DFT results

Rb2Sr(SeO3)2 (R-3m, #166)
functional: DFT (r2SCAN)
absolute value of eQV_zz/h at the oxygen nucleus: 8.39 MHz
position of the highest-frequency peak in the oxygen NQR spectrum: 2.51 MHz

ordered CeI1.5Cl1.5 (P-6, #174)
functional: r2SCAN+U
absolute value of eQV_zz/h at the chlorine nucleus: 12.5 MHz
position of the highest-frequency peak in the chlorine NQR spectrum: 6.25 MHz

ScTiAl2 (P4/mmm, #123)
functional: DFT (r2SCAN)
absolute value of eQV_zz/h at the titanium nucleus: 0.421 MHz
position of the highest-frequency peak in the titanium NQR spectrum: 0.090 MHz
electric field gradient (EFG) Vzz at aluminum nuclei: -2.64 ×10²¹ V/m²
EFG asymmetry parameter η at the Al site: 0.03
absolute value of eQV_zz/h at the aluminum nucleus: 9.35 MHz
position of the highest-frequency peak in the aluminum NQR spectrum: 2.80 MHz

Sr2ScIr4Sn3 (P-4m2)
functional: DFT (r2SCAN)
absolute value of eQV_zz/h at the scandium nucleus: 10.1 MHz
position of the highest-frequency peak in the scandium NQR spectrum: 2.16 MHz

Rb2O2 (Immm, #71)
functional: DFT (r2SCAN)
absolute value of eQV_zz/h at the oxygen nucleus: 18.4 MHz
position of the highest-frequency peak in the oxygen NQR spectrum: 5.52 MHz

BaBiIO6 (P312, #149)
functional: DFT (r2SCAN)
absolute value of eQV_zz/h at the bismuth nucleus: 150 MHz
position of the highest-frequency peak in the bismuth NQR spectrum: 25.0 MHz
electric field gradient (EFG) Vzz at iodine nuclei: 2.39 ×10²¹ V/m²
EFG asymmetry parameter η at the I site: 0.00
absolute value of eQV_zz/h at the iodine nucleus: 39.7 MHz
position of the highest-frequency peak in the iodine NQR spectrum: 11.9 MHz

La2Ni9Ge (Cmmm, #65)
functional: DFT (r2SCAN)
absolute value of eQV_zz/h at the germanium nucleus: 11.7 MHz
position of the highest-frequency peak in the germanium NQR spectrum: 1.83 MHz

Mg30NiCoO32 (P4/mmm, #123)
functional: r2SCAN+U
absolute value of eQV_zz/h at the cobalt nucleus: 108 MHz
position of the highest-frequency peak in the cobalt NQR spectrum: 23.2 MHz

Ca2Sc4Sb3O2 (I4/mmm, #139)
functional: DFT (r2SCAN)
absolute value of eQV_zz/h at the scandium nucleus: 19.6 MHz
position of the highest-frequency peak in the scandium NQR spectrum: 3.79 MHz
electric field gradient (EFG) Vzz at oxygen nuclei: -0.59 ×10²¹ V/m²
EFG asymmetry parameter η at the O site: 0.00
absolute value of eQV_zz/h at the oxygen nucleus: 0.368 MHz
position of the highest-frequency peak in the oxygen NQR spectrum: 0.110 MHz

LiNbO3 (R3m, #160)
functional: DFT (r2SCAN)
absolute value of eQV_zz/h at the niobium nucleus: 32.6 MHz
position of the highest-frequency peak in the niobium NQR spectrum: 5.43 MHz
electric field gradient (EFG) Vzz at oxygen nuclei: 2.19 ×10²¹ V/m²
EFG asymmetry parameter η at the O site: 0.10
absolute value of eQV_zz/h at the oxygen nucleus: 1.35 MHz
position of the highest-frequency peak in the oxygen NQR spectrum: 0.406 MHz
experiment: LiNbO3 (R3c): quadrupole coupling 22.02 MHz (for Nb, for ⁹³Nb)

Ca2ScMgO (P4/mmm, #123)
functional: DFT (r2SCAN)
absolute value of eQV_zz/h at the scandium nucleus: 46.3 MHz
position of the highest-frequency peak in the scandium NQR spectrum: 9.91 MHz
electric field gradient (EFG) Vzz at magnesium nuclei: 1.00 ×10²¹ V/m²
EFG asymmetry parameter η at the Mg site: 0.00
absolute value of eQV_zz/h at the magnesium nucleus: 4.79 MHz
position of the highest-frequency peak in the magnesium NQR spectrum: 1.44 MHz

Lu2Co2Pb (Cmmm)
functional: DFT (r2SCAN)
absolute value of eQV_zz/h at the cobalt nucleus: 23.6 MHz
position of the highest-frequency peak in the cobalt NQR spectrum: 4.58 MHz
electric field gradient (EFG) Vzz at lead nuclei: -32.4 ×10²¹ V/m²
EFG asymmetry parameter η at the Pb site: 0.06

Ru2TaGe (I4/mmm, #139)
functional: DFT (r2SCAN)
absolute value of eQV_zz/h at the tantalum nucleus: 36.2 MHz
position of the highest-frequency peak in the tantalum NQR spectrum: 7.75 MHz
electric field gradient (EFG) Vzz at germanium nuclei: -0.16 ×10²¹ V/m²
EFG asymmetry parameter η at the Ge site: 0.00
absolute value of eQV_zz/h at the germanium nucleus: 0.761 MHz
position of the highest-frequency peak in the germanium NQR spectrum: 0.127 MHz

BaMg11Zn (C2/m)
functional: DFT (r2SCAN)
absolute value of eQV_zz/h at the zinc nucleus: 2.57 MHz
position of the highest-frequency peak in the zinc NQR spectrum: 0.689 MHz

RbInTe2 (I4/mcm, #140)
functional: r2SCAN+rVV10
absolute value of eQV_zz/h at the indium nucleus: 51.7 MHz
position of the highest-frequency peak in the indium NQR spectrum: 8.62 MHz
electric field gradient (EFG) Vzz at tellurium nuclei: -38.0 ×10²¹ V/m²
EFG asymmetry parameter η at the Te site: 0.42

KLiYCl5 (C2/c, #15)
functional: r2SCAN+rVV10
absolute value of eQV_zz/h at the lithium nucleus: 0.032 MHz
position of the highest-frequency peak in the lithium NQR spectrum: 0.017 MHz
electric field gradient (EFG) Vzz at yttrium nuclei: 3.39 ×10²¹ V/m²
EFG asymmetry parameter η at the Y site: 0.35

CaRu2Ge2 (Fddd, #70)
functional: DFT (r2SCAN)
absolute value of eQV_zz/h at the ruthenium nucleus: 102 MHz
position of the highest-frequency peak in the ruthenium NQR spectrum: 30.7 MHz
electric field gradient (EFG) Vzz at germanium nuclei: 17.9 ×10²¹ V/m²
EFG asymmetry parameter η at the Ge site: 0.64
absolute value of eQV_zz/h at the germanium nucleus: 84.9 MHz
position of the highest-frequency peak in the germanium NQR spectrum: 13.7 MHz

MgCoP (Pnma, #62)
functional: DFT (r2SCAN)
absolute value of eQV_zz/h at the cobalt nucleus: 52.9 MHz
position of the highest-frequency peak in the cobalt NQR spectrum: 10.7 MHz
electric field gradient (EFG) Vzz at phosphorus nuclei: 2.18 ×10²¹ V/m²
EFG asymmetry parameter η at the P site: 0.46

TiVZn (P21/m, #11)
functional: DFT (r2SCAN)
absolute value of eQV_zz/h at the vanadium nucleus: 2.52 MHz
position of the highest-frequency peak in the vanadium NQR spectrum: 0.540 MHz
electric field gradient (EFG) Vzz at zinc nuclei: 3.93 ×10²¹ V/m²
EFG asymmetry parameter η at the Zn site: 0.36
absolute value of eQV_zz/h at the zinc nucleus: 11.6 MHz
position of the highest-frequency peak in the zinc NQR spectrum: 3.40 MHz

CaMgTi2O6 (C2/c)
functional: DFT (r2SCAN)
absolute value of eQV_zz/h at the magnesium nucleus: 11.4 MHz
position of the highest-frequency peak in the magnesium NQR spectrum: 3.41 MHz
electric field gradient (EFG) Vzz at titanium nuclei: -2.36 ×10²¹ V/m²
EFG asymmetry parameter η at the Ti site: 0.37
absolute value of eQV_zz/h at the titanium nucleus: 14.1 MHz
position of the highest-frequency peak in the titanium NQR spectrum: 2.98 MHz

Rb2Th(BO3)2 (R-3m, #166)
functional: DFT (r2SCAN)
absolute value of eQV_zz/h at the thorium nucleus: 248 MHz
position of the highest-frequency peak in the thorium NQR spectrum: 74.5 MHz
electric field gradient (EFG) Vzz at boron nuclei: 2.66 ×10²¹ V/m²
EFG asymmetry parameter η at the B site: 0.00
absolute value of eQV_zz/h at the boron nucleus: 2.61 MHz
position of the highest-frequency peak in the boron NQR spectrum: 1.31 MHz

Ba4La2RuSbO12 (C2/m, #12)
functional: DFT (r2SCAN)
absolute value of eQV_zz/h at the ruthenium nucleus: 5.33 MHz
position of the highest-frequency peak in the ruthenium NQR spectrum: 1.45 MHz
electric field gradient (EFG) Vzz at antimony nuclei: 0.34 ×10²¹ V/m²
EFG asymmetry parameter η at the Sb site: 0.96
absolute value of eQV_zz/h at the antimony nucleus: 4.43 MHz
position of the highest-frequency peak in the antimony NQR spectrum: 1.18 MHz

FeTeS (Pmn21)
functional: DFT (r2SCAN)
absolute value of eQV_zz/h at the sulfur nucleus: 17.2 MHz
position of the highest-frequency peak in the sulfur NQR spectrum: 8.81 MHz

CrTi3Se8 (R-3m)
functional: r2SCAN+rVV10
absolute value of eQV_zz/h at the titanium nucleus: 14.0 MHz
position of the highest-frequency peak in the titanium NQR spectrum: 3.00 MHz

Hf3PdCu2Al3 (P-62m, #189)
functional: DFT (r2SCAN)
absolute value of eQV_zz/h at the palladium nucleus: 88.0 MHz
position of the highest-frequency peak in the palladium NQR spectrum: 26.4 MHz
electric field gradient (EFG) Vzz at copper nuclei: -3.72 ×10²¹ V/m²
EFG asymmetry parameter η at the Cu site: 0.00
absolute value of eQV_zz/h at the copper nucleus: 19.8 MHz
position of the highest-frequency peak in the copper NQR spectrum: 9.90 MHz

HfZr2AuN (P4/mmm, #123)
functional: DFT (r2SCAN)
absolute value of eQV_zz/h at the zirconium nucleus: 58.9 MHz
position of the highest-frequency peak in the zirconium NQR spectrum: 17.6 MHz
electric field gradient (EFG) Vzz at nitrogen nuclei: 0.17 ×10²¹ V/m²
EFG asymmetry parameter η at the N site: 0.00
absolute value of eQV_zz/h at the nitrogen nucleus: 0.082 MHz
position of the highest-frequency peak in the nitrogen NQR spectrum: 0.061 MHz

Hf2CuAs3 (P-4m2)
functional: DFT (r2SCAN)
absolute value of eQV_zz/h at the copper nucleus: 27.5 MHz
position of the highest-frequency peak in the copper NQR spectrum: 13.7 MHz

Sc5Mg2Pd2Au (P4/mbm, #127)
functional: DFT (r2SCAN)
absolute value of eQV_zz/h at the palladium nucleus: 161 MHz
position of the highest-frequency peak in the palladium NQR spectrum: 44.3 MHz

Ba2CaH6 (P-3m1)
functional: DFT (r2SCAN)
absolute value of eQV_zz/h at the calcium nucleus: 2.80 MHz
position of the highest-frequency peak in the calcium NQR spectrum: 0.601 MHz
electric field gradient (EFG) Vzz at hydrogen nuclei: 0.25 ×10²¹ V/m²
EFG asymmetry parameter η at the H site: 0.23
absolute value of eQV_zz/h at the hydrogen nucleus: 0.017 MHz
position of the highest-frequency peak in the hydrogen NQR spectrum: 0.014 MHz

C4H4AgF4N2NbO (Cmce)
functional: r2SCAN+rVV10
absolute value of eQV_zz/h at the nitrogen nucleus: 3.76 MHz
position of the highest-frequency peak in the nitrogen NQR spectrum: 3.28 MHz

MnBC5O5Cl2 (Fdd2, #43)
functional: r2SCAN+U+rVV10
absolute value of eQV_zz/h at the boron nucleus: 2.85 MHz
position of the highest-frequency peak in the boron NQR spectrum: 1.50 MHz
electric field gradient (EFG) Vzz at chlorine nuclei: 18.9 ×10²¹ V/m²
EFG asymmetry parameter η at the Cl site: 0.63
absolute value of eQV_zz/h at the chlorine nucleus: 37.3 MHz
position of the highest-frequency peak in the chlorine NQR spectrum: 19.9 MHz

MgHf2Ga9 (P4/mmm, #123)
functional: DFT (r2SCAN)
absolute value of eQV_zz/h at the hafnium nucleus: 48.2 MHz
position of the highest-frequency peak in the hafnium NQR spectrum: 10.3 MHz